Q: What does GGA-PBEsol give for orthorhombic B₆InMg₂ in Cmmm, #65?
A: The computed energy gap is 0.00 eV.

Task: estimate the HSE06@PBE result for a sheet of WSSe in Cm (3 layers) (remark: doubtful).
Answer: valence band maximum below the vacuum level 5.16 eV

Task: estimate the GGA-PBE result for an orthorhombic Hf₂MgO₅(0 0 1) slab in Cmcm, #63 (5.2 Å thick film).
Answer: valence band maximum below the vacuum level 5.50 eV

Task: estimate the GGA-PBEsol result for F substituting for O in BVO4 in I-4 (1 in 16) (remark: doubtful).
Answer: relative variation of the volume per atom -2.468 %

Task: estimate the GGA-PBE result for a monoclinic Hf₃Zr₂(0 0 1) slab in C2/m, #12 (21.7 Å thick film).
Answer: surface formation energy 1.83 J m-2

Task: estimate the revPBE result for a neutral Li vacancy in a sheet of LiOH (24-atom cell).
Answer: computed width of the largest electronic gap close to EF 3.700 eV and computed energy separation between the highest filled and lowest empty states 0.000 eV

Q: What does WC give for an orthorhombic AsPRu₂(0 1 0) slab in Pmn2₁, #31 (5.6 Å thick film)?
A: The WF is 4.57 eV.

Q: What does PET-OMAD-S (machine-learned potential) give for a trigonal AsIn₃Sb₂(112̄0) slab in P3m1, #156 (9.0 Å thick film)?
A: The surface formation energy is 0.41 J m-2.

Q: What does HSE06@PBE give for a tetragonal bismuth oxyselenide(1 0 1) slab in I4/mmm, #139 (7.5 Å thick film)?
A: The E_vac − E_CBM is 2.86 eV.

Task: estimate the PW91 result for the (100) surface of SiGeO4 in Cmmm (12.3 Å film) (remark: doubtful: it includes the strain energy of another functional's geometry).
Answer: surface formation energy 1.01 J m-2

Q: What does GGA-PBE give for cubic Co₃NiSi₈ in Pm3̄m, #221?
A: The incompressibility is 174 GPa.

Q: What does GGA-PBEsol give for tetragonal CeRu₂Si₂ in I4/mmm, #139?
A: The spin polarization near EF is 19.26 % and the largest local spin magnetic moment μ_spin is 0.245 μB.

Task: estimate the LDA result for a hexagonal chromium disilicide(0001) slab in P6₄22, #181 (8.4 Å thick film) (remark: doubtful: it includes the strain energy of another functional's geometry).
Answer: surface formation energy 2.24 J m-2

Task: estimate the MACE-MPA-0+D3(BJ) (machine-learned potential) result for an orthorhombic GeNiTi(1 0 0) slab in Pnma, #62 (12.3 Å thick film).
Answer: surface formation energy 2.97 J m-2

Q: What does PET-OMat-S (machine-learned potential) give for the neutral point defect Si_Pt in orthorhombic platinum monosilicide in Pnma, #62 (supercell of 32 atoms, under silicon-rich conditions)?
A: The formation energy E_f is 1.42 eV.

Task: estimate the MACE-MPA-0 (machine-learned potential) result for the neutral point defect Mo_Ta in rhombohedral MoN₃TaW in R3, #146 (24-atom cell, chemical potentials of the pure elements).
Answer: formation energy E_f 1.38 eV

Task: estimate the LDA result for the neutral point defect Al_Sc in rhombohedral AlN₂Sc in R3̄m, #166 (biaxial ε∥ = +2% in (0001) ({111} in cubic indices), 32 atoms/cell).
Answer: average outward displacement of the defect's nearest neighbors -0.066 Å and largest atomic shift in the host crystal 0.083 Å

Q: What does GGA-PBEsol give for a trigonal CdO₂Zn(112̄0) slab in P3m1, #156 (8.4 Å thick film)?
A: The surface formation energy is 0.74 J m-2.

Task: estimate the optB88-vdW result for a half-Heusler LuNiSb(1 1 0) slab in F4̄3m, #216 (4.4 Å thick film).
Answer: valence band maximum below the vacuum level 3.59 eV

Task: estimate the r²SCAN result for rhombohedral Al₃N₇Sc₄ in R3̄m, #166.
Answer: computed width of the largest electronic gap close to EF 0.811 eV and computed energy separation between the highest filled and lowest empty states 0.811 eV

Task: estimate the MACE-MPA-0 (machine-learned potential) result for the point defect Au_Hg in tetragonal HgMgS₂ in P4̄m2, #115 (1-in-8 replacement).
Answer: ΔE_sub 0.93 eV

Q: What does r²SCAN give for monoclinic C₄GeSi₄Sn in Cm, #8?
A: The DOS within ~0.4 eV of EF is 0.093 states/eV per atom.

Task: estimate the vdW-DF-cx result for an orthorhombic Ge₃Pd₅Pt(0 1 0) slab in Amm2, #38 (17.3 Å thick film).
Answer: computed energy gap 0.00 eV

Q: What does AM05 give for a slab model of the (010) surface of titanium monosilicide (ca. 7 Å thick, outermost silicon exchanged for carbon)?
A: The computed energy gap is 0.00 eV.

Q: What does PET-OMAD-S (machine-learned potential) give for monoclinic MoS₈W₃ in Cm, #8 (remark: doubtful: it includes the strain energy of another functional's geometry)?
A: The heat of formation is -0.93 eV atom⁻¹.

Task: estimate the revPBE+D3(BJ) result for a neutral Ga vacancy in wurtzite GaP in P63mc (36-atom cell, Ga-rich) (remark: doubtful: it includes the strain energy of another functional's geometry).
Answer: formation energy E_f 4.63 eV

Task: estimate the GGA-PBEsol result for the (0001) surface of TiTa2 in P-3m1 (5.7 Å film).
Answer: computed energy gap 0.00 eV

Task: estimate the r²SCAN result for monoclinic GeHf₂O₈Sn in P2, #3 (remark: doubtful).
Answer: orientationally averaged effective hole mass (harmonic average) 1.842 mₑ

Q: What does PBE0@PBE give for chalcopyrite zinc tin diphosphide in I4̄2d, #122?
A: The computed Eg^dir is 2.308 eV.
Experimentally, ZnSnP2 (I-42d) has a band gap of 1.68 eV.

Task: estimate the GGA-PBE result for tetragonal As₂MgP₄Zn₂ in P4̄2m, #111.
Answer: heat of formation 0.02 eV atom⁻¹

Task: estimate the optB88-vdW result for an eta-AuSn₄(0 0 1) slab in Ccce, #68 (9.8 Å thick film) (remark: doubtful: it includes the strain energy of another functional's geometry).
Answer: surface formation energy 0.48 J m-2

Q: What does r²SCAN give for a cubic hafnium(IV) telluride(0 0 1) slab in Fd3̄m, #227 (14.1 Å thick film)?
A: The valence band maximum below the vacuum level is 5.16 eV.